First-principles data

PbNiCoCd (F-43m)
functional: SevenNet-0 (machine-learned potential)
atomic volume: 16.3 Å³/atom

Al8PdTi2 (P4/mmm)
functional: DFT-PBEsol
atomic volume: 15.9 Å³/atom

zircon-type lutetium phosphate (I4_1/amd), +3% axial strain in the [001] direction
functional: sX-LDA
calculated minimum direct energy gap: 7.556 eV
experiment: unstrained LuPO4 (I41/amd): optical gap = 8.6 eV (host exciton creation energy)

TlBr2I (C2/m)
functional: rVV10
calculated band-gap energy: 1.31 eV